DFT results

r2SCAN run on Ag4ScSn3Te8 (R-3m), (11-20) surface finished: electron work function = 4.92 eV
r2SCAN run on Ta3SiC2(10-10) slab (P63/mmc, no. 194) finished: electron work function = 3.88 eV
r²SCAN+rVV10 run on PbBi3Te6(0001) slab (R-3m, no. 166) finished: electron work function = 5.45 eV
r2SCAN run on B2 TiRu(221) slab finished: electron work function = 3.94 eV
r²SCAN+D4 run on Ra2S(0001) slab (P-3m1, no. 164) finished: electron work function = 2.89 eV
r2SCAN run on YGe4(0001) slab (P-3m1, no. 164) finished: electron work function = 5.52 eV
r²SCAN+rVV10 run on PtTl (P6/mmm), (10-13) surface finished: electron work function = 4.33 eV
r2SCAN run on Sc2TaN3(010) slab (Pnma, no. 62) finished: electron work function = 2.10 eV
r2SCAN run on zinc monoxide(100) slab (Immm, no. 71) finished: electron work function = 4.71 eV; vs measured: ZnO (P63mc): work function 4.4 eV ((100) face, 100 K, photoemission)
r²SCAN+rVV10 run on MgNiGa2 (Cmcm), (170) surface, no spin finished: electron work function = 3.87 eV
r2SCAN run on HfW2N4(011) slab (Pnnm, no. 58) finished: electron work function = 3.93 eV
r2SCAN run on MgCuZn(100) slab (Imma, no. 74) finished: electron work function = 4.09 eV